crystal, space group, case, functional, remark, result, experiment
thiospinel iron chromium sulfide, -, "-1.5% biaxial strain in (001), no Poisson relaxation", PET-OMat-S (machine-learned potential), not the ground state, "energy relative to the unstrained cell 3.972 meV/atom; mean in-plane stress, positive in tension -2.286 GPa", -
SnGeS2, Pm, -, DFT-PBEsol, -, lowest optical phonon at the zone centre (negative if imaginary) 37.49 cm⁻¹, -
L21 ZnCo₂Ge, -, -, DFT-PBE, -, density of states within about 0.2 eV of the Fermi level 0.682 states/eV per atom; mean Fermi velocity 2.506 10⁵ m/s; spin polarisation near the Fermi level 18.61 %; largest spin moment on one atom 0.079 μB, -
rock-salt tantalum carbide, Fm3̄m, -, LAK, -, density of states within about 0.2 eV of the Fermi level 0.301 states/eV per atom; mean Fermi velocity 10.18 10⁵ m/s; shear modulus (Hill average) 227.7 GPa; Young's modulus (Hill average) 555.5 GPa; elastic constant C11 730.5 GPa; elastic constant C12 130.6 GPa, "shear modulus 216 GPa (room-temperature experiment of Brown et al. 1966), Young's modulus 560 GPa, C11 550 GPa (B1, single crystal, neutron data), C12 150 GPa (B1, single crystal, neutron data)"
FeCoO₂, P4/mmm, ε_biax = -0.75% in the (001) plane, DFT-PBEsol, not the ground state, volume 9.3 Å³ per atom, -
NbMoS₄, P3̄m1, ε_biax = +1.6% in the (0001) plane, r²SCAN+D3(BJ), -, strain normal to the (0001) plane -0.517 %, -
SnGeSi₁₀, Cm, -, PET-OMat-S (machine-learned potential), -, energy of formation 0.05 eV per atom, -
Cd₂MgTe₃, I4̄m2, -, HSE06@PBE, -, computed smallest direct gap 1.978 eV, -
KCuMoN2, P-4m2, -1% uniaxial strain along [100], DFT-PBE, -, lattice constant c 6.269 Å; density 4.506 g/cm³; mean distance to the nearest neighbour 2.203 Å; shortest distance from Cu to its first shell of neighbours 2.041 Å; longest distance from Cu to its first shell of neighbours 2.058 Å; mean transverse strain 0.295 %, -
RhCo, R3̄m, -, revPBE, -, density of states within about 0.4 eV of the Fermi level 1.449 states/eV per atom; largest spin moment on one atom 1.843 μB, -
Bi₂Te₂Se, R3m, "ε_[11̄00] = -1.6%, uniaxial", DFT (LDA), -, computed band gap 0.29 eV, "unstrained Bi2Te2Se (kawazulite, rhombohedral tetradymite-type, R-3m): band gap 0.3 eV (single crystal, 295 K, infrared reflectance with Kramers-Kronig analysis)"
spinel Lu₂CdS₄, -, ε_biax = -1.6% in the (001) plane, DFT (r2SCAN), -, "energy relative to the unstrained cell 3.412 meV/atom; mean in-plane stress, positive in tension -1.300 GPa", -
rock-salt potassium iodide, -, at 3 gigapascals, DFT-PBEsol, -, hole mass (harmonic mean over directions) 0.772 m_e, -
W2Mo, P-3m1, +1.5% biaxial strain in the (0001) plane, DFT-PBE, -, density of states within about 0.2 eV of the Fermi level 0.506 states/eV per atom; mean Fermi velocity 7.597 10⁵ m/s, -
Zr₅Mn₅Si₆, P31m, -, MACE-MPA-0 (machine-learned potential), without LO-TO splitting, top optical phonon 337 cm⁻¹, -
Y₂Sc₃N₅, I4/mmm, -, DFT-PBEsol, -, volume 12.5 Å³ per atom, -
Fe₃Co₂Mn, P3̄m1, -, DFT-PBEsol, -, density of states within about 0.2 eV of the Fermi level 0.969 states/eV per atom; spin polarisation near the Fermi level 30.87 %; largest spin moment on one atom 2.584 μB, -
NiAs-type niobium monosulfide, -, "+3% biaxial strain in (0001), no Poisson relaxation", CHGNet 0.3.0 (machine-learned potential), -, "energy relative to the unstrained cell 27.04 meV/atom; mean in-plane stress, positive in tension 7.119 GPa", -
Hf₂ZrWC₄, C2/m, -, DFT (r2SCAN), -, shortest distance from Zr to its first shell of neighbours 2.304 Å; longest distance from Zr to its first shell of neighbours 2.306 Å, -
VMoSe3S, P3m1, -, DFT (LDA), -, density of states at the Fermi level 0.505 states/eV per atom; spin polarisation near the Fermi level -13.67 %; largest spin moment on one atom 0.391 μB, -
RbGeBrI2, Cm, +3.6% uniaxial strain along [001], revTPSS, -, computed band gap 1.01 eV, -
Sn4S2SeTe, Pmm2, -, DFT (LDA), -, computed smallest direct gap 0.320 eV, -
SrCaC₂O₆, Pmc2₁, ε_biax = +2.25% in the (001) plane, DFT (LDA), -, mean electron mass 1.21 electron masses, -
ordered Ta₀.₅Nb₀.₅P₂, Cm, "ε_[100] = +3.6%, uniaxial", WC, -, "energy relative to the unstrained cell 21.25 meV/atom; uniaxial stress, positive in tension 11.56 GPa", -
YRu₃Si₂, P6/mmm, ε_biax = -2% in the (0001) plane, DFT-PBEsol, -, volume 15.4 Å³ per atom, -
PbSiSb2, R3m, -, SCAN, -, density of states within about 0.2 eV of the Fermi level 0.283 states/eV per atom; mean Fermi velocity 5.633 10⁵ m/s, -
cobalt(II) fluoride, P4₂/mnm, -, MACE-MPA-0 (machine-learned potential), without LO-TO splitting, top optical phonon 409 cm⁻¹, -
Co₂AgCu₂, R3̄m, ε_biax = +2.4% in the (0001) plane, EAM (force field), -, volume 13.3 Å³ per atom, -
CdAlTlTe₄, I4̄, -, DFT-PBE, doubtful, mean electron mass 0.36 electron masses, -
lanthanum zirconate pyrochlore, -, "ε_[001] = -0.8%, uniaxial", SCAN, -, mean electron mass 1.05 electron masses, -
bcc molybdenum, -, -, DFT-PBE, -, density of states within about 0.2 eV of the Fermi level 0.626 states/eV per atom; mean Fermi velocity 7.845 10⁵ m/s; shear modulus (Hill average) 118.9 GPa; Young's modulus (Hill average) 310.0 GPa; elastic constant C11 465.6 GPa; elastic constant C12 161.3 GPa, "shear modulus 125.6 GPa (bcc, polycrystal, 293 K), Young's modulus 320 GPa (bcc, 293 K), C11 463.7 GPa (single crystal, 273 K), C12 176 GPa (single crystal, 293 K, ultrasonic)"
Sn₂Pb₂P₂IBr, -, two-dimensional structure, r²SCAN+D3(BJ), doubtful, ionization potential 5.21 eV, -